Calculations on the (100) surface of V2RhGa (I4/mmm) (8.2 Å film) with HSE yield a calculated band-gap energy of 0.00 eV.
With HISS, we obtain for Al12Si (aluminum silicide) (#204) a calculated band-gap energy of 0.00 eV.
Calculations on a (010)-oriented TiSi3C4 surface (#8) (7.8 Å thick) with HSEsol yield a calculated band-gap energy of 1.82 eV.
Calculations on Ge3SnSiC3 (Cm) with HSE yield a calculated band-gap energy of 0.62 eV.
With HSE, we obtain for a (010)-oriented surface of Sc3Co2Si4 (scandium cobalt silicide) (#12) (5.8 Å thick) a calculated band-gap energy of 0.00 eV.
With HSE, we obtain for intermetallic Y5Ru4Ni (#123) a calculated band-gap energy of 0.00 eV.
With HSE, we obtain for a (101)-oriented intermetallic TaW4Mo5 surface (#123) (12.4 Å thick) a calculated band-gap energy of 0.00 eV.
With HSE, we obtain for a (010)-oriented ordered Ba1.5Sr1.5Mg surface (#71) (8.9 Å thick) a calculated band-gap energy of 0.00 eV.
Calculations on a sheet of Nb2Sn3S6Se4 (Cm) (2 layers) with TASK yield a calculated band-gap energy of 0.25 eV.
Calculations on Ti3Nb3Ta2C6 (Pm) with HSE yield a calculated band-gap energy of 0.00 eV.
With HSE, we obtain for a (11-20)-oriented Pb2SnSeTe2 surface (#156) (4.4 Å thick) a calculated band-gap energy of 1.72 eV.
With HSE, we obtain for a (110)-oriented surface of Ac2Cu2O5 (actinium copper oxide) (#12) (7.8 Å thick) a calculated band-gap energy of 1.90 eV.
With HSE, we obtain for a (0001)-oriented Mn surface (#166) (9.9 Å thick) a calculated band-gap energy of 0.00 eV. Experiment gives bulk Mn (P4132) a band gap of 0 eV (a metal, no gap).
With HSE, we obtain for a (100)-oriented CsHO surface (#62) (4.4 Å thick) a calculated band-gap energy of 3.82 eV.
Calculations on Ag2HgGeS2Te2 (#5) with HSE12 yield a calculated band-gap energy of 0.98 eV.
With HSE, we obtain for a (100) thin film of AgZn2GaS4 (silver zinc gallium sulfide) (film thickness ca. 11 Å, Miller indices {110} in the underlying tetragonal lattice, Se substitution at the outermost S positions) a calculated band-gap energy of 2.20 eV.